Calculated properties

According to DFT-r2SCAN, HfPd$_5$ (#65) (in the TiPd$_5$ lattice) has a ⟨d$_{NN}$⟩ of 2.732 angstrom and an avg. NN distance at the Hf site (12 neighbors) of 2.753 angstrom.
According to r2SCAN+D3(BJ), magnesium selenide (#129) has a mean atomic volume of 23.4 Å3/atom.
According to DFT-PBEsol, Ni2PtCo (P4/mmm) has an enthalpy of formation of -0.05 eV/atom.
According to DFT-r2SCAN, Li$_2$Na$_2$SeTe (#99) has a lowest optical phonon frequency at Γ (imaginary shown as negative) of -155.3 1/cm, an orientationally averaged electronic relative permittivity ε$_r$,∞ of 4.534 and a direction-averaged n(0) of 2.129.
According to DFT-HSE06, Al$_5$P$_2$Sb$_3$ (#44) has a theoretical minimum direct band gap of 1.318 eV.
At the r2SCAN+rVV10 level, AcCuSeO$_6$ (#149) (remark: doubtful) shows a hole conductivity effective mass (directional harmonic mean) of 5.384 mₑ.
At the PET-OMat-S+D3(BJ) (machine-learned potential) level, Ca2PtSe (R-3m) (remark: without LO-TO splitting) shows a highest Γ-point phonon frequency of 254 1/cm.
According to DFT-r2SCAN, Sn$_3$SiGe$_4$ (#38) (+1% (100) biaxial strain) has a lowest optical phonon frequency at Γ (imaginary shown as negative) of 46.97 1/cm.
At the r2SCAN+D3(BJ) level, AsSe2 (P21) shows a mass per unit volume of 5.023 g/cm3, a ⟨d$_{NN}$⟩ of 2.369 angstrom, a cell length a of 7.506 angstrom, a lattice parameter b of 10.45 angstrom, a c-axis lattice parameter of 8.161 angstrom and a β angle of the conventional unit cell of 105.8 °.
In the lab, NiB (Cmcm) shows a volume of 8.02 Å³/atom (diffraction). According to DFT-PBEsol, nickel monoboride (#63) has a mean atomic volume of 7.8 Å3/atom.
According to PET-OMat-S (machine-learned potential), NiV (#221) (in the MoV lattice) (remark: without LO-TO splitting) has a highest Γ-point phonon frequency of 99 1/cm.
According to PET-OMAD-S (machine-learned potential), V4FeW3 (Im-3m) (remark: without LO-TO splitting) has a highest Γ-point phonon frequency of 313 1/cm.
According to DFT-PBEsol, SrIr$_3$B$_2$ (#191) has a lowest optical phonon frequency at Γ (imaginary shown as negative) of 95.07 1/cm, a phonon-induced electrical resistivity parallel to the basal plane at 300 K of 12.26 micro-ohm cm, a c-axis resistivity due to electron-phonon scattering at 300 K of 12.78 micro-ohm cm, an electron-phonon coupling strength λ of 0.198 and a 300 K electron mean free path of 20.32 nm.
According to HSE03, Ga3B2NAs4 (R3m) has an average DOS within approximately ±0.2 eV of the Fermi level of 0.043 states/eV per atom.
At the DFT-PBEsol level, TiTaHfRu$_3$ (#156) shows a mean atomic volume of 15.4 Å3/atom.
At the DFT-PBEsol level, NbV$_3$Pd$_8$ (#12) shows a mass per unit volume of 10.68 g/cm3, a ⟨d$_{NN}$⟩ of 2.668 angstrom, a cell length a of 9.011 angstrom, a lattice parameter b of 8.214 angstrom, a c-axis lattice parameter of 4.687 angstrom and a β angle of the conventional unit cell of 100.4 °.
According to HISS, cubic Ti₆IrBi (Pm3̄) has a lowest optical phonon frequency at Γ (imaginary shown as negative) of 100.0 1/cm.
According to DFT-r2SCAN, Hg$_2$SnGeP$_4$ (#82) has an enthalpy of formation of -0.01 eV/atom.
At the DFT-PBEsol level, MgCdZnS3 (R3m) (-1% uniaxial strain along [11-20]) (remark: without LO-TO splitting) shows a highest Γ-point phonon frequency of 361 1/cm.
According to DFT-HSE06, fluorite-type PtIn$_2$ has a theoretical bandgap of 0.00 eV.
At the r2SCAN+rVV10 level, CuAg$_3$In$_2$ (#1) shows a mean atomic volume of 17.6 Å3/atom.
At the rMS-RPBEl level, Li3Lu2ScTe6 (P-31m) shows a theoretical bandgap of 1.05 eV.
At the PBEsol+U level, Mn2YBiO6 (R3) (on the lattice of Mg2YBiO6) shows a magnetic moment per atom of 0.80 μ_B/atom.
According to DFT-HSE06, NiCuAl (Imma) (remark: without LO-TO splitting) has a highest Γ-point phonon frequency of 547 1/cm.
According to DFT-PBEsol, Sc$_3$PdGa$_2$ (#123) has an enthalpy of formation of -0.74 eV/atom.
According to WC, Zr$_6$CuP$_2$ (#189) (remark: doubtful: it includes the strain energy of another functional's geometry) has an enthalpy of formation of -0.78 eV/atom.
According to DFT-r2SCAN, LaTaO4 (P2/c) has an arithmetic mean of the Voigt and Reuss shear moduli of 63.48 GPa, a Young's modulus E in the Hill approximation of 166.4 GPa, a ν$_{VRH}$ of 0.311, a v$_L$ (polycrystal) of 5.484 km s⁻¹ and a transverse wave speed c$_T$ in a polycrystalline solid of 2.873 km s⁻¹.
At the MS-PBEl level, Ru$_3$Pd$_3$Ge$_2$Si (#174) (remark: doubtful: it includes the strain energy of another functional's geometry) shows an enthalpy of formation of -0.25 eV/atom.
According to B3LYP, CaSnS$_2$ (#123) (+1.5% (001) biaxial strain) has a strain energy per atom of 3.925 meV/atom and a ⟨σ$_∥$⟩ (tension positive) of 1.781 GPa.
At the MACE-MPA-0 (machine-learned potential) level, RuPt$_5$Al$_6$ (#12) shows a mean atomic volume of 14.4 Å3/atom.
At the LDA+SOC level, PoTeSe4 (C2) (remark: doubtful: it includes the strain energy of another functional's geometry) shows an enthalpy of formation of 0.00 eV/atom.
At the DFT-PBEsol level, Mg4TaPN6 (Cm) shows a transverse wave speed c$_T$ in a polycrystalline solid of 3.773 km s⁻¹ and a Θ$_D$ (elastic) of 546.9 K.